DFT results

When Li2F (space group P-3m1) is calculated with DFT (PBE), the electronic density of states near the Fermi level (within about 0.4 eV) is 0.133 states/eV per atom.
When sulfur-site nitrogen (site 4 of 4) in NbMo$_3$S$_8$ (niobium molybdenum sulfide) (space group No. 44) (12.5% N-doped) is calculated with PBE+D3(BJ) (remark: doubtful: the average over energy may be far from the value at the Fermi level itself, and can even change the other way), the electronic density of states near the Fermi level (within about 0.4 eV) is 0.250 states/eV per atom.
When ScGaYAlN4 (space group Pm) is calculated with r²SCAN+D3(BJ) (remark: doubtful), the hole conductivity effective mass (directional harmonic mean) is 1.304 m_0.
We ran rev-vdW-DF2 on alpha-molybdenum trichloride and found that its mean atomic volume is 22.1 Å³ per atom. As measured, it has a volume of 22.22 Å³/atom (diffraction).
We ran DFT (PBEsol) on PtCu3 (space group C2/m) and found that its electronic density of states near the Fermi level (within about 0.2 eV) is 0.365 states/eV per atom and its mean Fermi velocity ⟨v$_F$⟩ is 6.705 10⁵ m/s.
When a (11$\bar{2}$0)-oriented surface of WN (tungsten mononitride) (space group No. 186) (8.7-Å-thick slab) is calculated with DFT (PBEsol), the calculated E$_g$ is 0.00 eV.
When a neutral cadmium-on-zinc antisite defect in ordered Cd$_{0.75}$Zn$_{0.25}$Se$_{0.25}$Te$_{0.75}$ (space group No. 160) (supercell size: 32 atoms, reference: pure elements) is calculated with DFT (PBEsol), the E$_{form}$ is 0.00 eV.
When Sn$_3$CuO$_4$ (tin copper oxide) (space group No. 99) is calculated with DFT-LDA, the electronic density of states near the Fermi level (within about 0.4 eV) is 0.204 states/eV per atom.